Simulation summary

Compound, Space group, Case, observed, Theory, Remark, Result
GaZr4Se8, R-3m, -, -, r2SCAN+rVV10, -, ρ_calc 5.31 g cm⁻³; E_compound − E_competing phases 42 meV/atom; atomisation energy per atom 5.15 eV atom⁻¹; total density of states (TDOS) at EF 0.33 per eV per atom
Na3BiO4, P2/c, "atoms: as cut, against: water", "band gap 2.61 eV (monoclinic, powder)", G0W0 from r2SCAN, -, calculated G0W0 band gap 3.31 eV
Bi2Ge3O9, P63/m, -, -, HSEsol, -, enthalpy of formation -1.6 eV atom⁻¹
YIrAl, Pnma, -, -, r2SCAN, -, ρ_calc 8.94 g cm⁻³; E_compound − E_competing phases -21 meV/atom; atomisation energy per atom 5.96 eV atom⁻¹; total density of states (TDOS) at EF 0.55 per eV per atom
LaRuGa3, Pm-3m, -, -, r2SCAN+rVV10, -, average volume per atom 19 Å³/atom
CaRhSn2, Cmcm, neutral missing Sn atom, -, r2SCAN, -, vacancy-induced change in total magnetic moment 0.00 Bohr magnetons
LiYGe, F-43m, -, -, r2SCAN+rVV10, -, enthalpy of formation -0.7 eV atom⁻¹
Ca2PtCu(100), P21/m, -, -, RPBE, -, DFT-RPBE CO adsorption energy -0.90 eV
Pr3HoO6(0001), R-3, -, -, r2SCAN, -, surface energy γ 1.2 J/m^2
L21 Co2FeGa(110), -, -, -, r2SCAN, "on (110), nearest to Co and Fe", r2SCAN H2O* dissociation barrier 0.58 eV; H2O dissociation barrier starting from the gas-phase molecule at the r2SCAN level 0.17 eV; dissociative chemisorption energy of H2O with fragments on neighbouring sites at the r²SCAN level -0.99 eV; r2SCAN TS energy for H2O dissociation relative to the gas-phase molecule and clean surface 0.167 eV
Sc2Hf3N5(31-2), C2/m, slab: large, -, the study of adsorption in BEEF-vdW (on RPBE's structures), -, BEEF-vdW ensemble uncertainty in the H adsorption energy 0.22 eV
trigonal BiF3, -, -, BiF3 (phase not stated): formation enthalpy -887 kJ/mol (298 K), r2SCAN0, -, enthalpy of formation -2.6 eV atom⁻¹